First-principles data

According to HSE03, omega-Ta in No. 191 has a calculated band gap of 0.00 eV. Experiment gives Ta (phase not stated) a band gap of 0 eV (a metal, no gap). According to DFT-PBEsol, In4Al3As2Sb5 in R3m (+1% uniaxial strain along [0001]) has an energy relative to the unstrained cell of 0.779 meV/atom and a uniaxial stress, positive in tension of 0.823 GPa. According to DFT-r2SCAN, ZnS in P3m1 (-1% biaxial strain in the (10-10) plane) has a lowest optical phonon at the zone centre (negative if imaginary) of 27.58 cm⁻¹. At the GW (G0W0@r²SCAN) level, LaGeN2F in No. 63 shows a calculated smallest direct gap of 2.870 eV. According to MACE-MPA-0 (machine-learned potential), β-PbO2 in No. 136 (under uniaxial strain of +1.5% in the [100] direction) has a volume of 14.9 Å³/atom. Experiment gives unstrained PbO2 (P42/mnm) a volume of 13.88 Å³/atom (diffraction). At the DFT-r2SCAN level, Li2InScSe3S in No. 1 shows a density of 3.605 g/cm³, a mean distance to the nearest neighbour of 2.502 Å, a lattice constant a of 5.908 Å, a lattice constant b of 5.940 Å, a lattice constant c of 7.153 Å and a mean distance from the Li site to its 4 nearest neighbours of 2.547 Å. At the DFT-r2SCAN level, HfVGa in P4/nmm shows a density of states within about 0.2 eV of the Fermi level of 0.803 states/eV per atom, a Drude plasma energy (mean over directions) of 4.476 eV, a Drude plasma energy (in the basal plane) of 5.032 eV, a Drude plasma energy (along c) of 3.080 eV, a resistivity times mean free path, ρλ (mean over directions) of 9.982 10⁻¹⁶ Ω m² and a resistivity times mean free path, ρλ (in the basal plane) of 7.944 10⁻¹⁶ Ω m². According to DFT-PBEsol, TaHfInC in No. 187 (lattice parameters set to TaNbInC values) has a resistivity from phonons at 300 K (in the basal plane) of 19.85 μΩ cm, a resistivity from phonons at 300 K (along c) of 35.27 μΩ cm, an electron-phonon coupling constant λ of 0.252 and an electrons' mean free path at 300 K of 10.29 nm.